DFT results

Experimentally, bulk Cs2SnCl6 (vacancy-ordered double perovskite, Fm-3m) has a band gap of 3.9 eV. At the DFT (PBEsol) level, a (111)-oriented surface of vacancy-ordered double perovskite cesium chlorostannate (d_slab = 17.9 Å) shows a calculated smallest direct gap of 2.696 eV. At the DFT (PBEsol) level, triclinic In8N2SbPAs4 (P1) shows a mean distance from Sb to its 4 nearest neighbours of 2.743 Å. At the RPBE level, the (110) surface of MnAu2Al (Fm-3m) (6.8 Å film) shows a density of states within about 0.2 eV of the Fermi level of 0.488 states/eV per atom, a spin polarisation near the Fermi level of -17.16 % and a largest spin moment on one atom of 4.049 μB. When Bi2Te3 (R-3m) is measured, the C44 is 27.38 GPa (single crystal, 300 K). According to PBE+D3(BJ), rhombohedral dibismuth tritelluride (R-3m) has an elastic constant C44 of 33.80 GPa and a Poisson's ratio (Hill average) of 0.246. At the DFT (PBEsol) level, a (110) film of W (about 11 Å thick, with Au for the outermost W) shows a calculated band gap of 0.0 eV. According to MACE-MPA-0 (machine-learned potential), Ba4ZrTiSn2O12 (I4/mmm) has an energy of formation of -2.8 eV/atom. At the SevenNet-l3i5 (machine-learned potential) level, In2Al3P2As3 (R3m) shows an energy of formation of -0.4 eV/atom. According to B3LYP, a neutral iodine vacancy (VI) in CsCl-type thallium monoiodide (cell size N_atoms = 32) (remark: doubtful) has a net spin moment of the cell of 1 μB and a largest spin moment on one atom of 0.016 μB. When bulk SiC (cubic, F-43m) is measured, the smallest direct gap is 6.0 eV (300 K). According to RPBE, a (10-10)-oriented surface of 4H-carborundum (H-passivated thin film, t = 5.3 Å) has a calculated smallest direct gap of 3.287 eV. At the SevenNet-l3i5 (machine-learned potential) level, monoclinic MoHfN2O2 (C2/m) shows a volume of 15 Å³/atom. Experimentally, Co3InSnS2 (R-3m) has a = 5.319 Å (rhombohedral). At the DFT (PBEsol) level, Co3InSnS2 (R-3m) shows a lattice constant a of 5.216 Å and a lattice constant c of 13.40 Å. At the DFT (PBE) level, gallium on the zinc site (GaZn) (site 5 of 5) in trigonal ordered Mg0.375Zn0.625O (P3m1) (1 out of 15) (remark: doubtful: it includes the strain energy of another functional's geometry) shows a substitution energy of 0.3 eV. According to DFT (PBEsol), a (100)-oriented surface of orthorhombic ordered PtGe0.5Si0.5 (Pmn2_1) (d_slab = 5.5 Å) has a work function of 4.9 eV. According to DFT (PBE), a (100)-oriented surface of β-GaAlO3 (C2/m) (d_slab = 5.9 Å) has an electron affinity of 3.9 eV. According to r2SCAN meta-GGA, a neutral niobium vacancy (VNb) in a sheet of Nb2PdS6 (cell size N_atoms = 27) has a height between the outermost atoms of 3.776 Å, a mean outward shift of the defect site's first shell of neighbours of 0.040 Å and a largest shift of a host atom of 1.603 Å. Experiment gives bulk LiAsSe2 (Cc) a band gap of 1.06 eV (powder). At the PBE0@PBE level, a (010)-oriented surface of beta-LiAsSe2 (d_slab = 5.4 Å) shows a calculated band gap of 2.4 eV.